Simulation summary

compound & symmetry & theory & V/N [Å³/atom] & experiment \\
\hline
CoIr₃C & P4/mmm & GGA-PBE & 12.7 & - \\
scheelite-type PbWO₄ & I4₁/a & r²SCAN & 15.1 & volume 15.28 Å³/atom (diffraction) \\
TaSi3C4 & P3m1 & GGA-PBE & 11.5 & - \\
Cr₃Fe₄ & C2/m & MEAM (force field) & 11.8 & - \\
BiSb₂AsSeTe₅ & Cm & r²SCAN+D3(BJ) & 31.3 & - \\
Ga₆P₃SbAs₂ & Pm & GFN1-xTB (tight binding) & 23.9 & - \\
ordered Mg₀.₅Zn₀.₅Se & P3m1 & AM05 & 24.6 & - \\
monoclinic WP₂ & - & MACE-MPA-0 (machine-learned potential) & 14.9 & volume 14.60 Å³/atom (diffraction) \\
MgZn3Sn2Ge2N8 & P1 & GGA-PBE & 12.9 & - \\
Cu₂SeSO₈ & Amm2 & GGA-PBEsol & 11.4 & - \\
Cs₂PdPt₂S₄ & C2/m & PET-MAD-S 1.6 (machine-learned potential) & 27.4 & - \\
TiOBr & Pmmn & rev-vdW-DF2 & 17.9 & volume 18.77 Å³/atom (diffraction) \\
ordered Cd₀.₆Hg₀.₄Se & I4̄m2 & GGA-PBEsol & 28.5 & - \\
CoAg & P6̄m2 & RPBE & 15.2 & - \\
Bi₄Sb₄S₆Te₅Se & Pm & MACE-MPA-0+D3(BJ) (machine-learned potential) & 28.2 & - \\
ordered ZnS₀.₅Te₀.₅ & P3m1 & GGA-PBEsol & 23.3 & - \\